{"formula": "Y₂CoNi₄Si₃", "sg": "P4̄m2", "case": "at p = 2 GPa", "xc": "PBEsol", "net magnetization [μ_B/atom]": 0.20}
{"formula": "Ti₃Co₃RuAl", "sg": "C222₁", "case": "strained +6.75% in shear between [100] and [010]", "xc": "r2SCAN", "net magnetization [μ_B/atom]": 0.25}
{"formula": "ScCo₅", "sg": "P6/mmm", "xc": "PBEsol", "net magnetization [μ_B/atom]": 1.13}
{"formula": "MnAuZn₆", "sg": "P4/mmm", "case": "AFM stacking of FM (100) layers", "xc": "r2SCAN", "net magnetization [μ_B/atom]": 0.00}
{"formula": "MnB", "sg": "Cmcm", "case": "+0.8% biaxial strain in the (010) plane", "xc": "vdW-DF2", "net magnetization [μ_B/atom]": 0.76, "expt.": "unstrained MnB (Cmcm): saturation moment per atom 0.77 μB (10 K, vibrating-sample magnetometry)"}
{"formula": "VFeCoGa", "sg": "P42/mmc", "xc": "r2SCAN", "net magnetization [μ_B/atom]": 0.25}
{"formula": "FeRhPtNi", "sg": "Pmmm", "xc": "LDA+SOC", "net magnetization [μ_B/atom]": 1.11}
{"formula": "PrLi₂In", "sg": "Fm3̄m", "xc": "r2SCAN", "net magnetization [μ_B/atom]": 0.56}
{"formula": "HfMn2Sb2", "sg": "I4/mmm", "xc": "rSCAN", "net magnetization [μ_B/atom]": 1.42}
{"formula": "ScIrFeB₂", "sg": "I4̄m2", "xc": "r2SCAN", "net magnetization [μ_B/atom]": 0.46}
{"formula": "L10 FeNi", "sg": "P4/mmm", "case": "under uniaxial strain of +2.4% in the [001] direction, other dimensions fixed", "xc": "r2SCAN-L", "net magnetization [μ_B/atom]": 1.66, "expt.": "unstrained FeNi (alloy, Fm-3m): saturation moment per atom 1.64 μB (magnetic induction)"}
{"formula": "Pt2PdFe3", "sg": "P3m1", "xc": "HSE12", "net magnetization [μ_B/atom]": 1.84}
{"formula": "KFeO₃", "sg": "Pm3̄m", "xc": "rev-vdW-DF2", "net magnetization [μ_B/atom]": 0.79}
{"formula": "NpNi2Si2", "sg": "I4/mmm", "xc": "HISS", "net magnetization [μ_B/atom]": 0.00}
{"formula": "PtCo₈", "sg": "I4/mmm", "xc": "LDA", "net magnetization [μ_B/atom]": 1.50}
{"formula": "CuV2O6", "sg": "P-1", "case": "-1% uniaxial strain along [001]", "xc": "HSE06", "net magnetization [μ_B/atom]": 0.11}